DFT results

With PBEsol, we obtain for Au2In2C3 (R3m) a volume of 16.4 Å³ per atom.

With PBEsol, we obtain for tetragonal Sr2NiWO6 (-1% uniaxial strain along [001]) a volume of 12.0 Å³ per atom. Experimentally, unstrained Sr2NiWO6 (I4/m) has a volume of 12.22 Å³/atom (diffraction).